We ran HSE06+D3 on ZrSb2Se5 (C2/m) and found that its volume is 26 Å³/atom.

When BiI2Br (Pnma) is calculated with r²SCAN+D4, the volume is 42 Å³/atom.

We ran r²SCAN+D4 on Zr₃Te₄ (No. 6) and found that its volume is 27 Å³/atom.

We ran r2SCAN on PbTiF₆ (No. 148) and found that its volume is 13 Å³/atom.

We ran r2SCAN on Li₂MgPt₄Zn (No. 123) and found that its volume is 14 Å³/atom.

When Lu₂(CN₂)Cl₄ (No. 12) is calculated with r²SCAN+D4, the volume is 26 Å³/atom.

When α-NaFeO2-type SrHfN₂ is calculated with r2SCAN, the volume is 14 Å³/atom.

We ran r²SCAN+rVV10 on La₂Os₂I (No. 187) and found that its volume is 29 Å³/atom.

When YOBr₂ (No. 12) is calculated with r²SCAN+rVV10, the volume is 23 Å³/atom.

We ran r2SCAN on dihafnium selenide (Hf₂Se) (No. 160) and found that its volume is 21 Å³/atom.

When NbO2(CNO) (P1) is calculated with r²SCAN+rVV10, the volume is 15 Å³/atom.

When Nb₄Sn₂CH (No. 164) is calculated with r2SCAN, the volume is 16 Å³/atom.

When LuSbO₃ (No. 160) is calculated with r²SCAN+rVV10, the volume is 16 Å³/atom.

We ran PBEsol on L10 TiGa (No. 123) and found that its volume is 15 Å³/atom.

We ran r2SCAN on Sc₂PdIn (No. 225) and found that its volume is 20 Å³/atom.

We ran r2SCAN on Li₄MgSi₂ (No. 160) and found that its volume is 15 Å³/atom.

We ran r²SCAN+D4 on mercuric sulfate (HgSO₄) (No. 31) and found that its volume is 13 Å³/atom. As measured, HgSO4 (Pmn21) has a volume of 12.65 Å³/atom (diffraction).

We ran r²SCAN+rVV10 on CaSn2As2 (R-3m) and found that its volume is 26 Å³/atom.

We ran r2SCAN on Li₂IrN (No. 191) and found that its volume is 12 Å³/atom.

When CsHgSb (No. 187) is calculated with r²SCAN+rVV10, the volume is 39 Å³/atom.

When Na₇P₅O₁₆ (No. 1) is calculated with r²SCAN+rVV10, the volume is 14 Å³/atom.

We ran r2SCAN on LiCu₂P (No. 225) and found that its volume is 12 Å³/atom.

When YMg3Al5Si3N12 (P1) is calculated with r2SCAN, the volume is 11 Å³/atom.

When CsNbSeBr4 (C2) is calculated with r2SCAN, the volume is 36 Å³/atom.